Computed values

DSH predicts that C18H8N4O2 (C2/m) (P = 4 GPa) has a calculated band gap of 3.0 eV. r²SCANh gives Ag2ZnSiS4 (I-4) (-1.5% biaxial strain in the (001) plane) a calculated band gap of 2.8 eV. In experiments on unstrained Ag2ZnSiS4 (Pc), the optical gap is 3.28 eV. HSE06 predicts that Ag2Cu2Zn (R-3m) has a calculated band gap of 0.0 eV. HSE06 predicts that Ir7Sn (Fm-3m) (using the Pt7Sn cell parameters) has a calculated band gap of 0.0 eV. HSE06 predicts that As4AuHf2 (P-4m2) has a calculated band gap of 0.0 eV. HSE06 gives LuNaTe2 (R-3m) a calculated band gap of 2.0 eV. HISS gives UGeSe (I4/mmm) (+1.5% uniaxial strain along [001], other dimensions held) a calculated band gap of 0.0 eV. optB86b-vdW gives BaCaO6Ta2 (P4/mmm) a calculated band gap of 0.0 eV. GW (G0W0 from r²SCAN) gives SiO2 (silicon(IV) oxide) (C2/m) a calculated band gap of 9.1 eV. As measured, SiO2 (hexagonal, P3121) has a band gap of 8.9 eV (direct). GGA-PBEsol gives Mo4AlRuN2 (P-6m2) a calculated band gap of 0.0 eV. r²SCAN predicts that Au2Sb2Sn (R-3m) (ε_biax = +3% in the (0001) plane) has a calculated band gap of 0.0 eV. HSE06 gives AsB2P (R3m) (+2.4% equibiaxial strain in (10-10), other strain components zero) a calculated band gap of 1.6 eV. r²SCAN predicts that As2BaO8Ti (P-3) (+4.5% equibiaxial strain in (0001), other strain components zero) has a calculated band gap of 3.1 eV. PBE0@PBE gives Bi2Cd3Cl8S2 (C2/m) a calculated band gap of 4.4 eV. HSE06 predicts that LaNiO3 (R-3c) (+1.2% uniaxial strain along [1-100]) has a calculated band gap of 0.0 eV. In experiments on unstrained LaNiO3 (R-3c), the band gap is 0 eV (a metal, no gap). LDA predicts that C3H5NTe2 (P-1) has a calculated band gap of 1.8 eV. r²SCAN+D3(BJ) gives W2MoS2Se2Te2 (P3m1) (+3% biaxial strain in the (0001) plane) a calculated band gap of 0.0 eV. HSE06 gives MgO5Sr4 (I4/m) a calculated band gap of 5.0 eV. r²SCAN gives Hf4S4Se6Sn (P3m1) a calculated band gap of 0.7 eV. PBEsol+SOC predicts that Cl6CsRe (R-3m) (P = 2 GPa) has a calculated band gap of 0.0 eV. HISS gives HfSeTaTe3 (Pm) (+2% equibiaxial strain in (001), other strain components zero) a calculated band gap of 0.0 eV. B1WC predicts that BeNa2P2Pb (P3m1) (ε_biax = -3% in the (0001) plane) has a calculated band gap of 0.7 eV. HSE06 gives Mg3Pb3Se5Te (P3m1) a calculated band gap of 1.4 eV. WC predicts that B8 beryllium telluride (P = 5 GPa) has a calculated band gap of 0.0 eV. As measured, BeTe (zincblende, F-43m) at ambient pressure has a band gap of 2.7 eV.